DFT results

ZrNbO4 (space group P-4m2) | PBE | V/N: 11.1 Å3/atom
ordered YSc0.5In0.5N2 (space group R3m) | PET-OMat-S (machine-learned potential) | V/N: 13.5 Å3/atom
MoNiCuAl (space group Pmmm), +1% biaxial strain in the (001) plane | PET-OMAD-S (machine-learned potential) | V/N: 12.9 Å3/atom
CoCu (space group P-6m2) | PET-OMat-S (machine-learned potential) | V/N: 11.3 Å3/atom
ordered Mg0.5Zn0.5O (space group P3m1), +0.8% uniaxial strain along [0001] | LDA | V/N: 11.5 Å3/atom
AlBNP (space group P-6m2) | PET-MAD-S 1.6+D3(BJ) (machine-learned potential) | V/N: 14.8 Å3/atom
Ba2SrTi3O9 (space group Cmm2) | rigid-ion Morse (force field) (remark: doubtful) | V/N: 12.6 Å3/atom
Ir5Sn7 (space group I4mm), +3% uniaxial strain along [001] | MACE-MPA-0 (machine-learned potential) | V/N: 20.6 Å3/atom
Fe4Ni3 (space group Immm) | PBEsol | V/N: 10.9 Å3/atom
Nb3Co3GeSi2 (space group P-6) | AM05 | V/N: 13.4 Å3/atom
NbH (space group I4/mmm), -1.5% biaxial strain in the (001) plane | r2SCAN | V/N: 9.9 Å3/atom
PbCdSSe (space group R3m), +2% uniaxial strain along [0001] | PBEsol | V/N: 24.0 Å3/atom
Ti2ZrTa2Si5 (space group R3m) | r2SCAN+D3(BJ)-ATM | V/N: 17.1 Å3/atom
ordered Na0.25Rb0.75H (space group Pmmm) | r2SCAN | V/N: 23.8 Å3/atom
HfZrCl8 (space group P2), +0.75% biaxial strain in the (001) plane | PET-OMAD-S+D3(BJ) (machine-learned potential) | V/N: 25.8 Å3/atom
BaSO3 (space group P2_1/m) | PET-OMat-S (machine-learned potential) | V/N: 17.2 Å3/atom
ordered In0.5Ga0.25Al0.25N (space group P3m1) | PBEsol | V/N: 13.2 Å3/atom
Au2HfS3 (space group Cc) | PET-OMat-S (machine-learned potential) | V/N: 29.3 Å3/atom
Y3Al2 (space group P42/mnm), -1.2% uniaxial strain along [001] | LDA | V/N: 24.1 Å3/atom
hcp Rb | MACE-MPA-0 (machine-learned potential) | V/N: 94.8 Å3/atom [measured: Rb (Im-3m): volume = 88.23 Å³/atom (77 K, diffraction)]
WIn2B2 (space group Imm2) | PBEsol | V/N: 15.4 Å3/atom
TiNbMoN3 (space group P3m1) | SevenNet-0 (machine-learned potential) | V/N: 10.3 Å3/atom
Si | modified Tersoff (force field) | V/N: 20.1 Å3/atom [measured: volume = 20.02 Å³/atom (300 K, diffraction)]
scheelite ZrGeO4 | PBE | V/N: 10.8 Å3/atom [measured: volume = 10.41 Å³/atom (diffraction)]